First-principles data

At the PET-OMat-S (machine-learned potential) level, Ni2CuIn3 in P-3m1, #164 (remark: without LO-TO splitting) shows a maximum zone-center phonon frequency (no LO-TO splitting) of 172 cm^-1. According to BLYP+D3(BJ), Rb2NaInF6 in I4/m, #87 (remark: doubtful; without LO-TO splitting) has a maximum zone-center phonon frequency (no LO-TO splitting) of 489 cm^-1. At the PET-OMAD-S+D3(BJ) (machine-learned potential) level, zinc silicon nitride in R-3m, #166 (remark: without LO-TO splitting) shows a maximum zone-center phonon frequency (no LO-TO splitting) of 749 cm^-1. At the DFT-r2SCAN level, Co2Ir in P-6m2, #187 (remark: not the ground state; doubtful; without LO-TO splitting) shows a maximum zone-center phonon frequency (no LO-TO splitting) of 279 cm^-1. According to DFT-PBEsol, cadmium selenide in Pmmn, #59 (remark: without LO-TO splitting) has a maximum zone-center phonon frequency (no LO-TO splitting) of 210 cm^-1. According to DFT-HSE06, RaCd2Sb2 in P-3m1, #164 (remark: without LO-TO splitting) has a maximum zone-center phonon frequency (no LO-TO splitting) of 132 cm^-1. At the DFT (LDA) level, Sn3Se4Te2 in P-3m1, #164 (+1.6% strain applied along the [11-20] axis) (remark: doubtful: it relaxed to a cell whose proportions differ from the given one's by over 8%; without LO-TO splitting) shows a maximum zone-center phonon frequency (no LO-TO splitting) of 219 cm^-1. At the SevenNet-0 (machine-learned potential) level, Pb6SnSe7 in I4/mmm, #139 (remark: without LO-TO splitting) shows a maximum zone-center phonon frequency (no LO-TO splitting) of 130 cm^-1. According to DFT-PBEsol, ScIrCoGa in F-43m, #216 (remark: without LO-TO splitting) has a maximum zone-center phonon frequency (no LO-TO splitting) of 288 cm^-1. At the DFT-r2SCAN level, RhAg4 in I4/m, #87 (-1.2% strain applied along the [001] axis) (remark: without LO-TO splitting) shows a maximum zone-center phonon frequency (no LO-TO splitting) of 171 cm^-1. When unstrained BaTiO3 (tetragonal perovskite, P4mm) is measured, the highest zone-centre phonon is 520 cm⁻¹ (powder, 300 K, Raman spectroscopy). At the DFT-PBEsol level, tetragonal barium titanate in P4mm, #99 (-2.4% (110) biaxial strain, out-of-plane dimension fixed) (remark: without LO-TO splitting) shows a maximum zone-center phonon frequency (no LO-TO splitting) of 511 cm^-1. According to DFT-PBEsol, CsRbLi4Cl6 in C2/m, #12 (remark: without LO-TO splitting) has a maximum zone-center phonon frequency (no LO-TO splitting) of 357 cm^-1. According to DFT-PBEsol, CuAl2-type iron digermanide (-2.4% uniaxial deformation along [001], cell otherwise fixed) (remark: without LO-TO splitting) has a maximum zone-center phonon frequency (no LO-TO splitting) of 334 cm^-1. At the DFT-r2SCAN level, K3Li2I5 in Imm2 (remark: without LO-TO splitting) shows a maximum zone-center phonon frequency (no LO-TO splitting) of 333 cm^-1. According to DFT-PBEsol, LiNi2P2 in I4/mmm, #139 (+1.5% (001) biaxial strain) (remark: without LO-TO splitting) has a maximum zone-center phonon frequency (no LO-TO splitting) of 495 cm^-1. At the DFT-PBEsol level, In2BiSbS4 in P2/m, #10 (remark: without LO-TO splitting) shows a maximum zone-center phonon frequency (no LO-TO splitting) of 219 cm^-1. According to DFT-PBEsol, L12 MnPt3 (-0.8% (110) biaxial strain) (remark: without LO-TO splitting) has a maximum zone-center phonon frequency (no LO-TO splitting) of 218 cm^-1. According to DFT-HSE06, CoNiCuGa2 in P3m1, #156 (remark: without LO-TO splitting) has a maximum zone-center phonon frequency (no LO-TO splitting) of 285 cm^-1. According to PET-OMat-S (machine-learned potential), Mn2GaB6 in R-3m, #166 (remark: without LO-TO splitting) has a maximum zone-center phonon frequency (no LO-TO splitting) of 902 cm^-1. At the DFT-r2SCAN level, FeRhCoSi in F-43m, #216 (+2% strain applied along the [001] axis) (remark: without LO-TO splitting) shows a maximum zone-center phonon frequency (no LO-TO splitting) of 292 cm^-1. According to DFT-PBEsol, CsCl-type rhodium aluminide (-1% strain applied along the [110] axis) (remark: without LO-TO splitting) has a maximum zone-center phonon frequency (no LO-TO splitting) of 300 cm^-1. According to MACE-MPA-0 (machine-learned potential), MgGeSb2 in I-42d, #122 (under 1.5 GPa pressure) (remark: without LO-TO splitting) has a maximum zone-center phonon frequency (no LO-TO splitting) of 259 cm^-1. According to DFT-HSE06, ZnTl2 in I4/mcm, #140 (same cell size and shape as ZnIn2) (remark: without LO-TO splitting) has a maximum zone-center phonon frequency (no LO-TO splitting) of 158 cm^-1. According to DFT-PBEsol, Zr3MoW2Si3 in Amm2, #38 (remark: without LO-TO splitting) has a maximum zone-center phonon frequency (no LO-TO splitting) of 421 cm^-1. At the DFT-PBEsol level, Ni4AuAl3 in P4/mmm, #123 (remark: without LO-TO splitting) shows a maximum zone-center phonon frequency (no LO-TO splitting) of 361 cm^-1. When unstrained CrO2 (P42/mnm) is measured, the highest zone-centre phonon is 682 cm⁻¹ (polarized Raman spectroscopy). At the DFT-PBEsol level, chromium dioxide in Fm-3m, #225 (same cell size and shape as WO2) (remark: without LO-TO splitting) shows a maximum zone-center phonon frequency (no LO-TO splitting) of 480 cm^-1. At the optB86b-vdW level, hexagonal close-packed platinum (remark: without LO-TO splitting) shows a maximum zone-center phonon frequency (no LO-TO splitting) of 177 cm^-1. At the DFT-r2SCAN level, MgZn4Se3Te2 in Cm, #8 (+2% (001) biaxial strain) (remark: without LO-TO splitting) shows a maximum zone-center phonon frequency (no LO-TO splitting) of 285 cm^-1. According to DFT-r2SCAN, ordered In0.25Al0.75As in P-43m, #215 (+0.8% strain applied along the [001] axis) (remark: without LO-TO splitting) has a maximum zone-center phonon frequency (no LO-TO splitting) of 369 cm^-1. At the PET-OMat-S (machine-learned potential) level, In6N5As in P31m (remark: without LO-TO splitting) shows a maximum zone-center phonon frequency (no LO-TO splitting) of 533 cm^-1. At the DFT-r2SCAN level, SrCa2SnO in P4/mmm, #123 (remark: without LO-TO splitting) shows a maximum zone-center phonon frequency (no LO-TO splitting) of 324 cm^-1. At the PET-OMat-S (machine-learned potential) level, CdHg2Zn2Se5 in I-4m2, #119 (+2% (001) biaxial strain, out-of-plane dimension fixed) (remark: without LO-TO splitting) shows a maximum zone-center phonon frequency (no LO-TO splitting) of 191 cm^-1.